Simulation summary

- AgTbOS (P4/nmm): r2SCAN meta-GGA bulk modulus 90 GPa
- spinel tritin tetranitride: r2SCAN+rVV10 bulk modulus 192 GPa [expt.: bulk modulus = 149 GPa (γ, spinel, equation of state)]
- Sc2CoCuSn2 (P3m1): GGA-PBEsol bulk modulus 103 GPa
- Ti2Zr2N3 (C2/m): r2SCAN meta-GGA bulk modulus 220 GPa
- CdSiBi2 (I-42d): r2SCAN+rVV10 bulk modulus 44 GPa
- Ag2NiMnO4 (P2/m): r2SCAN+U bulk modulus 153 GPa
- titanium(III) oxybromide (Pmmn): r2SCAN+D4 bulk modulus 37 GPa [expt.: bulk modulus = 33.7 GPa (orthorhombic layered oxyhalide, ambient-pressure phase, 300 K, synchrotron x-ray powder diffraction)]
- ordered Sr0.25Ca0.75O (Cmmm): GGA-PBEsol bulk modulus 109 GPa
- joséite-A (Bi4TeS2): r2SCAN+D4 bulk modulus 36 GPa
- Hf4Zr3N8 (C2/m): r2SCAN meta-GGA bulk modulus 243 GPa
- LaYO2(O2) (Cm): r2SCAN meta-GGA bulk modulus 141 GPa
- Sc2MgS3 (P-3m1): r2SCAN meta-GGA bulk modulus 95 GPa
- Sc2Co3Si (P63/mmc): r2SCAN meta-GGA bulk modulus 137 GPa
- Zr3La2Si4 (P21/c): r2SCAN meta-GGA bulk modulus 102 GPa
- MnZnTeO6 (P42nm): r2SCAN+U bulk modulus 201 GPa
- thallium vanadium sulfide (I-43m): r2SCAN meta-GGA bulk modulus 26 GPa